At the DFT-LDA level, tetragonal AgAuF4 (silver tetrafluoroaurate) in #140 shows a theoretical largest spacing between adjacent energy levels near the Fermi level of 0.584 eV.
According to DFT (PBEsol), AlInGa2SbAs3 in Pm has a formation energy referenced to the Pm phases of AlInGa2Sb4 and AlInGa2As4 of 3.603 meV atom⁻¹.
At the EAM (force field) level, fcc elemental silver shows an incompressibility of 104 GPa. Experimentally, it has a bulk modulus of 105 GPa.
At the MACE-MPA-0 (machine-learned potential) level, the (11-20) surface of trigonal ZnSiP2 (zinc silicon diphosphide) in #156 (film 5.6 angstroms in thickness) shows a surface energy σ of 0.43 J m-2.
According to DFT (PBE), trigonal In3As2Sb(11-20) surface in #156 (film 8.8 angstroms in thickness) has an E_vac − E_VBM of 4.64 eV.
According to DFT (PBE), orthorhombic TiCoSi(001) surface in #62 (film 10.3 angstroms in thickness) has an average DOS within approximately ±0.2 eV of the Fermi level of 1.107 states/eV per atom.
At the GLLB-SC level, a two-dimensional (2D) nanosheet of orthorhombic WMoS4 in #51 (number of layers: 1) shows a theoretical bandgap of 2.44 eV. In the lab, WMoS4 (alloy, P63/mmc) shows an optical gap of 1.87 eV (1 layer, reflectance contrast at room temperature).
At the PBE+D3(BJ) level, monoclinic BiSb3Se2Te3S in #8 shows an average distance from Te to its 3 nearest neighbors of 3.027 Å and an average distance from S to its 3 nearest neighbors of 2.916 Å.
At the DFT (PBEsol) level, Mn3Ge in Pm-3m shows a cell volume per atom of 11.7 A^3/atom.
According to DFT (PBEsol), monoclinic BaPSe3(010) surface in #14 (film 4.1 angstroms in thickness) has a work function Φ of 4.36 eV.
At the DFT-LDA level, trigonal TiMoS2Te2 in #156 shows an average DOS within approximately ±0.4 eV of the Fermi level of 0.456 states/eV per atom.
At the DFT (PBE) level, orthorhombic PtCu3(110) surface in #47 (film 4.3 angstroms in thickness) (remark: doubtful) shows an average DOS within approximately ±0.2 eV of the Fermi level of 0.543 states/eV per atom.
According to DFT (PBE), the (100) surface of orthorhombic HfTiO4 (hafnium titanate) in #51 (film 5.8 angstroms in thickness) has an electron affinity χ of 4.02 eV.
According to HSE06 hybrid DFT, the (110) surface of TaAs in I41md (4.9 Å film) has a theoretical bandgap of 0.00 eV.
At the DFT-LDA level, rutile vanadium(IV) oxide(100) surface in #136 (film 11.3 angstroms in thickness) shows a work function Φ of 5.94 eV. Experiment gives VO2 (P21/c) a work function of 4.81 eV.
According to DFT (PBEsol), rhombohedral In3Al2NAs4(010) surface in #160 (film 4.0 angstroms in thickness) has a ⟨dNN⟩ of 2.342 Å, a film thickness measured between the outermost atomic centers of 3.000 Å and a minimum distance between any two atoms of 2.064 Å.
At the HSE06@PBE level, the (010) surface of CdZnTe2 in Cm (6.6 Å film) shows a theoretical direct gap Eg,dir of 2.338 eV.
At the optB88-vdW level, tantalum replacing titanium in 1T-titanium(IV) selenide in #164 (-3.6% (0001) epitaxial strain, dopant fraction 1/9) shows an average DOS within approximately ±0.4 eV of the Fermi level of 0.373 states/eV per atom.
According to PET-OMat-S (machine-learned potential), a neutral S vacancy (next to 3 Sn) in SnReS4 in P-6m2 (24-atom cell, from the pure elements) (remark: doubtful: it includes the strain energy of another functional's geometry) has an E_form of 0.78 eV.
At the HSEsol level, the (110) surface of cubic NaI (sodium iodide) in #225 (film 4.5 angstroms in thickness) shows a theoretical bandgap of 4.44 eV. Experimentally, bulk NaI (Fm-3m) has a band gap of 5.9 eV (300 K, Tl-activated scintillator).
According to DFT (PBE), a neutral vacant indium site in hexagonal InGaO3 in #194 (30 atoms per supercell, pure elements as reference) has an E_form of 8.57 eV.
At the r2SCAN meta-GGA level, barium replacing potassium in rhombohedral KLiTaNbO6 in #146 (1/4 substitution) (remark: doubtful) shows a substitution energy E_sub of -1.55 eV.
According to PBE+D3(BJ), triclinic HfZrCl8 in #2 has a theoretical bandgap of 3.60 eV.
At the PBE+D3(BJ) level, a two-dimensional (2D) nanosheet of SnSe2 (tin(IV) selenide) (at an in-plane biaxial strain of +0.5%) shows an electron affinity χ of 5.24 eV.
At the RPBE level, a two-dimensional (2D) nanosheet of Fe2AsPTe6 shows a net magnetization of 0.01 μB/atom.
According to PBE+D3(BJ), a two-dimensional (2D) nanosheet of monoclinic In3TeSeS in #8 (number of layers: 1) has a theoretical bandgap of 1.55 eV.
At the DFT (PBEsol) level, tetragonal FeCo4(110) surface in #139 (film 5.2 angstroms in thickness) shows an average DOS within approximately ±0.2 eV of the Fermi level of 1.259 states/eV per atom, a spin polarization near the Fermi level of -74.96 % and a maximum local spin moment of 2.832 Bohr magnetons.
According to MS2, a neutral Ti vacancy in Ti2GaAs3 in P-6m2 (24-atom cell) has an average DOS within approximately ±0.4 eV of the Fermi level of 0.481 states/eV per atom.
According to rVV10, a neutral vacant tellurium site (site 1 of 5) in monoclinic Bi2Sb2STe5 in #8 (cell size N_atoms = 30) has a mean outward NN displacement Δr around the defect of -0.224 Å and a maximum host-atom displacement Δr_max of 0.237 Å.
According to r2SCAN meta-GGA, neutral antisite indium on the gallium sublattice (site 2 of 2) in monoclinic In3Ga2AlN6 in #8 (cell size N_atoms = 36) has a mean outward NN displacement Δr around the defect of 0.160 Å and a maximum host-atom displacement Δr_max of 0.169 Å.
At the DFT (PBE) level, sulfur replacing chlorine in rhombohedral Rb2Cs2PCl in #166 (1/4 substitution) shows a net spin magnetic moment per cell of 1 Bohr magnetons and a maximum local spin moment of 0.087 Bohr magnetons.
According to DFT (PBE), a neutral vacant zirconium site (14-fold site) in monoclinic Zr2TiPtSi4 in #6 (32 atoms per supercell, pure elements as reference) has an E_form of 3.20 eV.